First-principles data

HSE run on KTlAu2I4 (I222), -3.6% biaxial strain in the (010) plane finished: lattice constant a = 8.249 Å, lattice constant b = 8.928 Å, lattice constant c = 8.733 Å, density = 5.912 g/cm³, mean distance to the nearest neighbour = 2.828 Å, shortest distance from Tl to its first shell of neighbours = 3.503 Å
GGA-PBEsol run on Co2PtNi2Al5 (Amm2) finished: magnetic moment = 0.03 μB/atom
GGA-PBEsol run on BaPbTe2 (P4/mmm) finished: formation energy = -1.03 eV/atom
rMS-RPBEl run on monoclinic cadmium pyroniobate (C2/m, monoclinic) finished: calculated band gap = 3.59 eV
DSH run on triclinic C8H7BrO2 (P-1, triclinic), at 4 gigapascals finished: calculated band gap = 4.24 eV
GGA-PBEsol run on TlCaSbBr6 (P312) finished: bulk modulus = 15 GPa
r²SCAN run on monoclinic Ta3ZrMg5 (C2/m, monoclinic), C2/m atomic arrangement with 50% mixed pairs finished: density = 6.786 g/cm³, mean distance to the nearest neighbour = 2.854 Å, lattice constant a = 10.82 Å, lattice constant b = 10.18 Å, lattice constant c = 7.115 Å, β of the conventional cell = 109.2 °
GGA-PBEsol run on monoclinic Rh4TiHf3Si4 (Cc, monoclinic) finished: formation energy = -1.09 eV/atom
r²SCAN run on tetragonal AgAuTi2 (I4/mmm, tetragonal) finished: formation energy = -0.15 eV/atom
r²SCAN run on monoclinic Ti6ZrC2N5 (Cm, monoclinic) finished: density of states within about 0.4 eV of the Fermi level = 0.337 states/eV per atom
r2SCAN+D3(BJ) run on hexagonal molybdenum disulfide (P-6m2, hexagonal) finished: lattice constant a = 3.168 Å, lattice constant c = 6.727 Å, density = 4.547 g/cm³, mean distance to the nearest neighbour = 2.400 Å [experiment: MoS2 (hexagonal, P63/mmc): density = 5060 kg/m³ (298 K)]
SevenNet-l3i5 (machine-learned potential) run on α-tungsten trioxide (P4/ncc, tetragonal), +3.6% strain applied along the [100] axis finished: volume = 14.6 Å³/atom [experiment: unstrained WO3 (P4/ncc): volume = 13.74 Å³/atom (diffraction)]
GGA-PBEsol run on monoclinic CoAuNa2O4 (Pm, monoclinic), (100)-plane biaxial strain: -2% (remark: doubtful) finished: electron effective mass = 9.17 m_e
GGA-PBEsol run on orthorhombic ZnCa (Cmcm, orthorhombic) finished: volume = 25.3 Å³/atom
r2SCAN+rVV10 run on cubic double perovskite ZnUBa2O6, (001)-plane biaxial strain: +4.5% finished: volume = 15.4 Å³/atom
MACE-MPA-0 (machine-learned potential) run on AgCu2Al (P4/mmm) finished: lowest optical phonon at the zone centre (negative if imaginary) = 91.17 cm⁻¹
MACE-MPA-0 (machine-learned potential) run on orthorhombic Ga2Fe3Mn3 (Pmmm, orthorhombic) finished: lowest optical phonon at the zone centre (negative if imaginary) = 108.2 cm⁻¹
GGA-PBEsol run on MgZrRuRh (P4/nmm) finished: density of states within about 0.4 eV of the Fermi level = 0.444 states/eV per atom
r2SCAN+D3(BJ) run on monoclinic CaClI (C2/m, monoclinic) (remark: doubtful) finished: electron effective mass = 0.80 m_e
r2SCAN+rVV10 run on trigonal Al5GaN5Sb (P3m1, trigonal), (0001)-plane biaxial strain: +2.25% finished: volume = 13.5 Å³/atom
PBEsol+DMFT run on cubic Cu4RhTa (F-43m, cubic) finished: largest lasting moment of a d shell in the paramagnet = 0.027 μB, largest instantaneous moment of a d shell = 1.195 μB, mass enhancement of the quasiparticles = 1.025
PET-MAD-S 1.6+D3(BJ) (machine-learned potential) run on t-selenium, shear strain of +2.25% between the [0001] and [1-100] directions finished: energy relative to the unstrained cell = 0.677 meV/atom, shear stress = 0.355 GPa
HSE run on rhombohedral SnPb4S5 (R-3m, rhombohedral), shear strain of +6.75% between the [11-20] and [1-100] directions finished: calculated smallest direct gap = 0.494 eV
r2SCAN+SOC run on tetragonal NbHf4N4 (I4/m, tetragonal) finished: formation energy = -1.65 eV/atom
r²SCAN run on Sn5S2SeTe2 (R-3m), -0.8% biaxial strain in the (0001) plane finished: strain normal to the (0001) plane = 0.817 %
EAM (force field) run on monoclinic Au5Fe (C2/m, monoclinic) finished: bulk modulus = 173 GPa
r2SCAN+D4 run on rhombohedral CClN (R3m, rhombohedral) finished: calculated smallest direct gap = 6.330 eV
r²SCAN run on A15 PdV3, shear strain of +3.6% between the [110] and [001] directions finished: mean distance to the nearest neighbour = 2.457 Å, shortest distance from V to its first shell of neighbours = 2.391 Å, longest distance from V to its first shell of neighbours = 2.992 Å
r²SCAN run on rhombohedral Pb4MgS2Se3 (R3m, rhombohedral) finished: density = 5.662 g/cm³, mean distance to the nearest neighbour = 2.731 Å, lattice constant a = 4.125 Å, lattice constant c = 68.90 Å, mean distance from the Pb site to its 4 nearest neighbours = 2.968 Å
EAM (force field) run on tetragonal Al2Pd5Mg (I4/mmm, tetragonal) (remark: doubtful: it relaxed to a cell whose proportions differ from the given one's by over 8%) finished: shear modulus (Hill average) = 37.47 GPa, Young's modulus (Hill average) = 103.2 GPa, elastic constant C11 = 170.3 GPa, elastic constant C12 = 128.4 GPa, elastic constant C13 = 124.3 GPa, elastic constant C33 = 166.1 GPa
r²SCAN run on orthorhombic cesium lead bromide (Pnma, orthorhombic) finished: volume = 38.5 Å³/atom [experiment: volume = 39.66 Å³/atom (293 K, diffraction)]
GGA-PBEsol run on trigonal RhIrCaO6 (P-31m, trigonal), cell parameters taken from SrIrRhO6 finished: density of states within about 0.4 eV of the Fermi level = 0.743 states/eV per atom, spin polarisation near the Fermi level = 6.12 %, largest spin moment on one atom = 0.637 μB